{"compound": "Bi₂FeAlO₆", "space_group": "R-3", "system": "(0001)-plane biaxial strain: +1%", "method": "LDA+U", "electron effective mass [m_0]": 0.75}
{"compound": "ordered Sn₀.₂₅Si₀.₇₅", "space_group": "R3m", "method": "SevenNet-0 (machine-learned potential)", "elastic modulus C44 [GPa]": 21.79}
{"compound": "ScInO3", "space_group": "Cc", "system": "on the lattice of ScBiO3", "method": "PBEsol", "electron effective mass [m_0]": 0.35}
{"compound": "ScCdInO4", "space_group": "R3m", "method": "PBEsol", "remark": "doubtful", "static εr": 13.0}
{"compound": "Cu₂ScGaO₄", "space_group": "P-3m1", "method": "LDA", "lowest zone-center optical phonon frequency (negative if imaginary) [cm^-1]": 54.13}
{"compound": "GaSbTe₃", "system": "2D slab", "method": "PBEsol", "average nearest-neighbor distance [Å]": 2.845, "out-of-plane distance between the outermost atoms [Å]": 7.208, "lattice constant a [Å]": 4.033, "b lattice parameter [Å]": 7.104, "mean Ga-site bond distance (CN = 6) [Å]": 2.877}
{"compound": "K₃Cd₂Cl₇", "space_group": "I4/mmm", "system": "(100)-plane biaxial strain: -0.75%", "method": "PBE", "lattice constant c [Å]": 25.77, "ρ_calc [g/cm³]": 2.736, "average nearest-neighbor distance [Å]": 2.766, "minimum first-shell coordination distance d_min of Cd [Å]": 2.552, "largest Cd–ligand distance in the first coordination shell [Å]": 2.657, "relative change in the (100) interplanar spacing [%]": 0.474}
{"compound": "LuTaO₄", "space_group": "P2/c", "method": "HSE06@PBE", "computed bandgap [eV]": 6.30}
{"compound": "SiC", "space_group": "P6₃/mmc", "method": "revPBE", "N(E) within ~0.2 eV of EF [states/eV per atom]": 0.117}
{"compound": "Al7PAs6", "space_group": "R3m", "system": "-1.2% uniaxial strain along [0001]", "method": "PBE", "average volume per atom [Å³/atom]": 22.9}
{"compound": "In₂B₄N₅P", "space_group": "P3m1", "method": "r2SCAN+rVV10", "N(E) within ~0.4 eV of EF [states/eV per atom]": 0.305}
{"compound": "BaCaTi₂O₆", "space_group": "P4/mmm", "system": "(001)-plane biaxial strain: +1.5%", "method": "PBEsol", "relative change in the (001) interplanar spacing [%]": -0.880}
{"compound": "YRe₂SiC", "space_group": "Cmcm", "system": "(001)-plane biaxial strain: +1%", "method": "PET-OMat-S (machine-learned potential)", "strain-induced change in total energy [meV atom⁻¹]": 3.117, "mean biaxial stress (tension positive) [GPa]": 3.109}
{"compound": "La₂ScV", "space_group": "Pmm2", "method": "PBEsol", "magnetic moment per atom [Bohr magnetons per atom]": 0.76}
{"compound": "Mg₅CdO₆", "space_group": "Cmmm", "system": "pressure: 5 GPa", "method": "r²SCAN", "lattice constant a [Å]": 4.300, "b lattice parameter [Å]": 12.78, "lattice constant c [Å]": 4.289, "ρ_calc [g/cm³]": 4.649, "average nearest-neighbor distance [Å]": 2.078, "mean Cd-site bond distance (CN = 6) [Å]": 2.187}
{"compound": "Hf₂ZrSe₅Te", "space_group": "Cm", "system": "(100)-plane biaxial strain: +3%", "method": "optB88-vdW", "average volume per atom [Å³/atom]": 27.6}
{"compound": "Mo₂V₂S₇Se", "space_group": "Pm", "method": "PBE+D3(BJ)", "minimum first-shell coordination distance d_min of V [Å]": 2.344, "largest V–ligand distance in the first coordination shell [Å]": 2.349}
{"compound": "Zr₁₀AlPb₆Sn", "space_group": "P-31m", "method": "AM05", "N(E) within ~0.4 eV of EF [states/eV per atom]": 0.630}
{"compound": "ordered Ta₀.₅Nb₀.₅Te₄", "space_group": "P422", "method": "MACE-MPA-0 (machine-learned potential)", "G_Hill [GPa]": 25.55, "isotropic Young's modulus in the Voigt–Reuss–Hill (VRH) scheme [GPa]": 63.74, "elastic modulus C11 [GPa]": 88.12, "elastic modulus C12 [GPa]": 30.68, "elastic modulus C13 [GPa]": 16.61, "elastic modulus C33 [GPa]": 77.56}
{"compound": "CdMgSn₂O₆", "space_group": "R3", "system": "(11-20)-plane biaxial strain: +2.4%", "method": "PBE", "lattice constant c [Å]": 14.99, "ρ_calc [g/cm³]": 6.039, "average nearest-neighbor distance [Å]": 2.097, "minimum first-shell coordination distance d_min of O [Å]": 2.064, "largest O–ligand distance in the first coordination shell [Å]": 2.333, "relative change in the (11-20) interplanar spacing [%]": -1.785}
{"compound": "CdPbO₂", "space_group": "P4mm", "method": "rVV10", "lowest zone-center optical phonon frequency (negative if imaginary) [cm^-1]": -157.8}
{"compound": "CuAu-ordered GaP₀.₅As₀.₅", "method": "LDA", "average volume per atom [Å³/atom]": 20.8}
{"compound": "Mg2TiSiO6", "space_group": "R3", "method": "SevenNet-l3i5+D3(BJ) (machine-learned potential)", "remark": "without LO-TO splitting", "highest Γ-point phonon frequency [cm^-1]": 725}
{"compound": "In3GaN4", "space_group": "P63mc", "system": "+1% biaxial strain in the (10-10) plane", "method": "MACE-MPA-0 (machine-learned potential)", "average volume per atom [Å³/atom]": 15.1}
{"compound": "Mg3Cd3SeTe5", "space_group": "P3m1", "system": "+2.4% biaxial strain in the (10-10) plane", "method": "PBEsol", "electron effective mass [m_0]": 0.11}
{"compound": "CdZnSeTe", "space_group": "R3m", "system": "+1.6% biaxial strain in (0001), no Poisson relaxation", "method": "PBE", "lowest zone-center optical phonon frequency (negative if imaginary) [cm^-1]": 40.50}
{"compound": "HfCrN2", "space_group": "P4/mmm", "method": "MACE-MPA-0 (machine-learned potential)", "E_f [eV/atom]": -1.10}
{"compound": "β-MoGe₂", "space_group": "I4/mmm", "system": "+3.6% shear, axes [100] and [001]", "method": "r2SCAN+rVV10", "computed bandgap [eV]": 0.00, "lab value": "unstrained MoGe2 (phase not stated): band gap 0 eV (metallic, no gap)"}
{"compound": "gray Se", "system": "(0001)-plane biaxial strain: +2%", "method": "MACE-MPA-0+D3(BJ) (machine-learned potential)", "lowest zone-center optical phonon frequency (negative if imaginary) [cm^-1]": 79.66}
{"compound": "CrVSe₄", "space_group": "Imma", "method": "MACE-MPA-0 (machine-learned potential)", "lowest zone-center optical phonon frequency (negative if imaginary) [cm^-1]": -54.83}
{"compound": "wurtzite GaN", "method": "PET-OMAD-S (machine-learned potential)", "elastic modulus C44 [GPa]": 87.40, "Poisson's ratio (Voigt–Reuss–Hill average)": 0.264, "Vickers hardness (empirical model) [GPa]": 15.45, "longitudinal sound velocity vl (polycrystalline) [km s⁻¹]": 7.223, "polycrystalline transverse sound velocity [km s⁻¹]": 4.093, "ΘD (elastic) [K]": 602.4, "lab value": "C44 100.1 GPa (wurtzite, 0 K, through-thickness acoustic resonance), Poisson's ratio 0.23 (wurtzite), nanoindentation hardness 15.5 GPa (wurtzite, 300 K), longitudinal speed of sound 7.799 km/s (single crystal, average of measured single-crystal elastic constants), transverse speed of sound 4.44 km/s (from the single-crystal elastic constants), Debye temperature 600 K (wurtzite)"}
{"compound": "HfSiO₄", "space_group": "I4₁md", "method": "MACE-MPA-0+D3(BJ) (machine-learned potential)", "average volume per atom [Å³/atom]": 10.1, "lab value": "HfSiO4 (I41/amd): volume 10.73 Å³/atom (diffraction)"}